Fe2 Pt7 (P-31m), +1% uniaxial strain along [0001] by MACE-MPA-0 (machine-learned potential) → average volume per atom 15.1 Å³ per atom
V2TiReS8 (Pmm2), Pmm2 order with 0% unlike pairs by r2SCAN+D3(BJ) → average volume per atom 17.8 Å³ per atom
Rh1 W1 (Amm2) by MACE-MPA-0 (machine-learned potential) → average volume per atom 15.1 Å³ per atom
Sr2Pd2Al (Fdd2), -1% biaxial strain in the (001) plane by PET-OMat-S (machine-learned potential) → average volume per atom 24.9 Å³ per atom [expt.: unstrained Sr2Pd2Al (Fdd2): volume 24.52 Å³/atom (293 K, diffraction)]
Ag1 In2 Ni1 (P21/m) by r2SCAN → average volume per atom 18.4 Å³ per atom
MnGeSb2O8 (Cmmm) by SevenNet-l3i5 (machine-learned potential) (remark: not the ground state) → average volume per atom 11.6 Å³ per atom
Lu1 O1 Sn1 (P4/nmm) by r2SCAN → average volume per atom 19.2 Å³ per atom
La1 Sb2 (P4/nmm) by r2SCAN (remark: doubtful: it relaxed to a cell whose proportions differ from the given one's by over 8%) → average volume per atom 31.1 Å³ per atom
C1 In1 Ti2 (R3m) by PBEsol → average volume per atom 14.7 Å³ per atom
Mg1 Se4 Zn3 (Cc) by PBEsol → average volume per atom 23.3 Å³ per atom
Nb8Cr (I4/mmm) by PBEsol → average volume per atom 16.8 Å³ per atom
C7H6FN3O4S2 (P1) by rVV10 (remark: doubtful: the cell isn't fully relaxed) → average volume per atom 11.1 Å³ per atom
BaCrO4 (I41/a), -0.5% uniaxial strain along [100] by PET-MAD-S 1.6 (machine-learned potential) → average volume per atom 15.6 Å³ per atom [expt.: unstrained BaCrO4 (Pnma): volume 15.38 Å³/atom (diffraction)]
rock-salt YSb by r2SCAN-L → average volume per atom 29.7 Å³ per atom [expt.: volume 29.28 Å³/atom (diffraction)]
Ag3 Sn5 (Cm) by r2SCAN → average volume per atom 24.1 Å³ per atom
Cs2WOBr5 (I4mm) by PBEsol (remark: doubtful: a missing or small moment may come from starting with too little spin, or none) → average volume per atom 32.5 Å³ per atom
N5 Y4 Zr1 (I4/m) by r2SCAN → average volume per atom 14.0 Å³ per atom
Cd3 Mg2 S3 Te2 (R3m) by PET-OMAD-S (machine-learned potential) → average volume per atom 27.6 Å³ per atom
ZrPo (P63/mmc) by HSE06 → average volume per atom 25.6 Å³ per atom [expt.: volume 24.30 Å³/atom (diffraction)]
Ga1 In2 Zr3 (P4/mmm) by GAM → average volume per atom 21.2 Å³ per atom
C2H4FNS (P-1), at 1 GPa by LDA → average volume per atom 9.3 Å³ per atom
Pt1 Si3 Zr1 (P2/m) by PET-OMat-S (machine-learned potential) → average volume per atom 16.8 Å³ per atom
La1 Zn2 (Fd-3m) by PET-OMat-S (machine-learned potential) → average volume per atom 21.3 Å³ per atom [expt.: La1 Zn2 (Imma): volume 23.00 Å³/atom (diffraction)]
TiSiGe (Amm2), -1.5% biaxial strain in the (010) plane by CHGNet 0.3.0 (machine-learned potential) → average volume per atom 15.0 Å³ per atom